formula  space group  case  theory  result  experimental value
6R-calcium disilicide  R-3m  Al_Si defect (site 2 of 2), 1 in every 16 substituted  r2SCAN meta-GGA  density of states N(E) averaged over approximately E_F ± 0.4 eV 0.178 states/eV per atom  -
Ba2ZrTiO6  Fm-3m  -  r2SCAN meta-GGA  volume 13.8 A^3/atom  -
aluminium chloride  C2/m  -  PBE+D3(BJ)  formation energy from the elements -1.66 eV atom⁻¹  formation enthalpy = -704.3 kJ/mol (298.15 K, evaluated thermochemical table)
GaScN2  P-4m2  H_i^0 defect, 32-atom supercell, referenced to the pure elements  GGA-PBE  defect formation enthalpy ΔH_f 1.38 eV  -
Ge2NI  Pmn21  -  GGA-PBE  hole effective mass (harmonic mean over directions) 0.421 mₑ  -
ScSbTe3  P2/m  2D sheet, 3-layer slab  r2SCAN+D3(BJ)-ATM  cleavage energy E_cl 0.25 J/m2  -
InGaNAs  R3m  neutral As-on-Ga antisite, 28-atom cell  GGA-PBE  largest displacement of a host atom 0.065 angstrom  -
BiSbSeTe2  P2/m  -  HSE03  calculated bandgap energy 0.35 eV  -